First-principles data

crystal & symmetry & theory & remark & calculated band gap [eV] & experiment \\
\hline
Ca$_{2}$SeCl$_{2}$ & R$\bar{3}$m & HSE06 & - & 4.34 & - \\
samarium nitride & Fm$\bar{3}$m & HSE06 & 4f levels left out & 0.66 & SmN (Fm-3m): optical gap = 1.3 eV (give or take 0.1, at an unstated temperature, by optical reflection and transmission, on a polycrystalline film) \\
NiGa2O4 & P4122 & HSE06 & - & 3.62 & NiGa2O4 (alloy, Fd-3m): band gap = 3.8 eV (film, spectroscopic ellipsometry) \\
PtRu$_{3}$Y$_{2}$Si$_{4}$ & P$\bar{4}$m2 & r2SCAN & - & 0.00 & - \\
MnZn$_{3}$F$_{8}$ & Cm & HSE06 & - & 4.44 & - \\
platinum disulfide & P2$_{1}$/c & r²SCAN+rVV10 & - & 1.64 & PtS2 (P-3m1): band gap = 0.95 eV \\
K$_{2}$PCl$_{5}$ & I4mm & r²SCAN+rVV10 & - & 3.09 & - \\
Sr$_{6}$BiFeB$_{6}$O$_{18}$ & R$\bar{3}$ & HSE06 & - & 3.27 & - \\
C$_{20}$H$_{24}$Cl$_{4}$N$_{6}$Zn$_{2}$ & P$\bar{1}$ & HSE06 & - & 3.77 & - \\
GdHSe & P-6m2 & HSE06 & - & 2.34 & - \\
RhZr$_{6}$Sb$_{2}$ & P$\bar{6}$2m & r2SCAN & - & 0.00 & - \\
In$_{2}$BaO$_{4}$ & P2$_{1}$/m & HSE06 & - & 3.70 & In2BaO4 (monoclinic, P21/c): band gap = 2.8 eV (powder, diffuse reflectance) \\
lanthanum oxytelluride & I4/mmm & HSE06 & - & 2.78 & - \\
CuKCs$_{4}$Sb$_{2}$ & R$\bar{3}$m & HSE06 & - & 1.26 & - \\
Sr$_{2}$I$_{3}$Br & C2/m & HSE06 & - & 4.84 & - \\
FrPb(CO3)F & P-6m2 & r2SCAN & - & 3.87 & - \\